Calculations on Pd2BiSb (P-6m2) with r2SCAN yield an average volume per atom of 21.7 Å³/atom. Measurements on CdS (F-43m) find a highest zone-centre phonon of 246 cm⁻¹ (film, 4.1 nm, 100 K, in situ resonant Raman). With PBE+D3(BJ), we obtain for wurtzite cadmium(II) sulfide (remark: without LO-TO splitting) a highest optical phonon frequency at Γ of 292 cm⁻¹. With PBEsol, we obtain for MgCdZn2O4 (P3m1) (-2.25% biaxial strain in the (0001) plane, other dimensions held) an average distance from each atom to its closest neighbor of 1.964 Å, a smallest first-neighbour distance of magnesium of 1.944 Å and a d$_{max}$ from Mg to its first coordination shell of 1.958 Å. In the lab, unstrained MgTi2O5 (Cmcm) shows a band gap of 3.6 eV (298 K). With PBE, we obtain for karrooite (MgTi2O5) (Cmcm) (-2% biaxial strain in the (001) plane) a computed E$_{gap}$ of 2.90 eV. In the lab, PbO (P4/nmm) shows a volume of 19.88 Å³/atom (300 K, diffraction). With PBE, we obtain for PbO (P42/mmc) an average volume per atom of 21.5 Å³/atom. Calculations on monoclinic KBiZr$_{2}$O$_{6}$ (C2/m) with MACE-MPA-0 (machine-learned potential) yield a formation energy of -2.62 eV per atom. With PBE, we obtain for KLiH2O2 (Pm) (-3% biaxial strain in the (100) plane) a computed E$_{gap}$ of 3.08 eV. With PBE, we obtain for cubic Ag$_{3}$Sb (Pm$\bar{3}$m) a density of electronic states g(E) within roughly 0.2 eV on either side of the Fermi level of 0.295 states/eV per atom.